Simulation summary

Calculations on a substitutional oxygen impurity at the phosphorus site (O_{P}) in AlGaNP in Pmm2, #25 (doped with 25% oxygen) with DFT-PBEsol yield a unit cell dimension a of 3.174 angstrom, a b lattice parameter of 3.438 angstrom, a cell parameter along the c axis of 5.269 angstrom, a mean dopant–neighbour distance over the 4 closest atoms of 2.216 angstrom and a change in average atomic volume of -4.635 %. Calculations on a substitutional lithium impurity at the calcium site (Li_{Ca}) in CaMgO2 in R-3m, #166 (site fraction 1/7) with DFT-PBEsol yield a unit cell dimension a of 3.152 angstrom, a cell parameter along the c axis of 15.58 angstrom, a mean dopant–neighbour distance over the 6 closest atoms of 2.306 angstrom and a change in average atomic volume of -2.240 %. Calculations on a substitutional antimony impurity at the silicon site (Sb_{Si}) in CrB-type CaSi (doped with 12.5% antimony) with DFT-PBEsol yield a unit cell dimension a of 4.517 angstrom, a b lattice parameter of 10.79 angstrom, a cell parameter along the c axis of 3.897 angstrom, a mean dopant–neighbour distance over the 2 closest atoms of 2.717 angstrom and a change in average atomic volume of 2.861 %. Calculations on N substituting for O in reidite (ZrSiO4) in I41/a (3.12% N) with DFT-PBEsol yield a unit cell dimension a of 4.741 angstrom, a cell parameter along the c axis of 10.48 angstrom, an average nearest-neighbor distance at the doped site of 1.731 angstrom and a change in average atomic volume of 0.421 %. Calculations on Hf2N3Nb in Immm, #71 with DFT-PBEsol yield a unit cell dimension a of 3.155 angstrom, a b lattice parameter of 4.444 angstrom, a cell parameter along the c axis of 9.498 angstrom, a crystallographic density D_x of 12.27 g cm⁻³, an average nearest-neighbor distance of 2.213 angstrom and a shortest nearest-neighbor distance of 2.203 angstrom. Measurements on BaCl2 (Pnma) find a = 7.878, b = 4.731, c = 9.415 Å (diffraction, on the paper's own axes) and a density of 3.856 g/cm³ (listed as specific gravity). Calculations on orthorhombic BaCl2 in Pnma with DFT-r2SCAN yield a unit cell dimension a of 7.896 angstrom, a b lattice parameter of 4.744 angstrom, a cell parameter along the c axis of 9.464 angstrom, a crystallographic density D_x of 3.901 g cm⁻³, an average nearest-neighbor distance of 3.126 angstrom and a shortest nearest-neighbor distance of 3.074 angstrom. With DFT-PBE, we obtain for a substitutional boron impurity at the carbon site (B_{C}) (site 5 of 5) in C5Si4Sn in R3m, #160 (site fraction 1/15) a unit cell dimension a of 3.201 angstrom, a cell parameter along the c axis of 39.77 angstrom, a mean dopant–neighbour distance over the 4 closest atoms of 1.979 angstrom and a change in average atomic volume of 1.336 %. With DFT-r2SCAN, we obtain for a substitutional indium impurity at the germanium site (In_{Ge}) in GePt4Si in Cmmm, #65 (site fraction 1/4) a unit cell dimension a of 5.660 angstrom, a b lattice parameter of 6.070 angstrom, a cell parameter along the c axis of 5.715 angstrom, a mean dopant–neighbour distance over the 8 closest atoms of 2.651 angstrom and a change in average atomic volume of 2.067 %. Calculations on I substituting for Se (site 2 of 3) in Hf2Se3Te in P3m1 (1 in 12) with PBE+D3(BJ) yield a unit cell dimension a of 3.753 angstrom, a cell parameter along the c axis of 12.64 angstrom, a mean dopant–neighbour distance over the 3 closest atoms of 2.939 angstrom and a change in average atomic volume of 1.750 %. Experiment gives InP (F-43m) a density of 4.787 g/cm³ (300 K). Experiment gives InP (P63mc) a = 4.142, c = 6.801 Å (nanostructure, X-ray diffraction). Calculations on wurtzite InP in P63mc, #186 with DFT (LDA) yield a unit cell dimension a of 4.103 angstrom, a cell parameter along the c axis of 6.741 angstrom, a crystallographic density D_x of 4.927 g cm⁻³, an average nearest-neighbor distance of 2.516 angstrom and a shortest nearest-neighbor distance of 2.516 angstrom. With DFT-r2SCAN, we obtain for a substitutional iron impurity at the gallium site (Fe_{Ga}) (site 1 of 4) in AlGa4InP6 in P3m1, #156 (site fraction 1/12) a unit cell dimension a of 3.892 angstrom, a cell parameter along the c axis of 19.31 angstrom, a mean dopant–neighbour distance over the 4 closest atoms of 2.341 angstrom and a change in average atomic volume of 0.087 %. With DFT-PBEsol, we obtain for B4GaN3P2 in R3m, #160 a unit cell dimension a of 2.961 angstrom and a cell parameter along the c axis of 36.72 angstrom.